[HSE06 hybrid DFT] rhombohedral GaCuNi4Ti5Ge4 (space group R3m, #160): calculated minimum direct band gap = 0.99 eV, crystallographic density D_x = 6.68 g/cm3, energy relative to competing phases = 43 meV/atom
[HSE06 hybrid DFT] PdS (space group P42/mmc): calculated minimum direct band gap = 1.06 eV; vs experiment: PdS (P42/m): optical gap = 1.6 eV (at an unstated temperature)
[r²SCAN+U] monoclinic WNd2O6 (space group C2/c, #15) (remark: 4f levels left out): calculated minimum direct band gap = 3.36 eV
[HSE06 hybrid DFT] hexagonal MoO2 (space group P6_3/mmc, #194): calculated minimum direct band gap = 2.25 eV, calculated band gap with SOC = 1.18 eV
[HSE06 hybrid DFT] orthorhombic AlAgTlF7 (space group Imma, #74): calculated minimum direct band gap = 2.71 eV
[HSE06 hybrid DFT] AlGe2Si2As (space group Imm2): calculated minimum direct band gap = 1.26 eV
[HSE06 hybrid DFT] ScRuNOF6 (space group Cm): calculated minimum direct band gap = 4.17 eV
[r²SCAN0] tetragonal HoNaF4 (space group I4_1/a, #88) (remark: 4f levels left out): calculated minimum direct band gap = 10.52 eV
[HSE06 hybrid DFT] Nd2CuSbSe5 (space group Pnma) (remark: 4f levels left out): calculated minimum direct band gap = 1.05 eV
[r2SCAN meta-GGA] rhombohedral AuLiGe2Cl6 (space group R-3, #148): calculated minimum direct band gap = 3.82 eV
[r²SCAN+rVV10] GaAl2As3 (space group P63mc): calculated minimum direct band gap = 1.56 eV
[HSE06 hybrid DFT] orthorhombic Ti2BeCaO6 (space group Pmc2_1, #26): calculated minimum direct band gap = 4.70 eV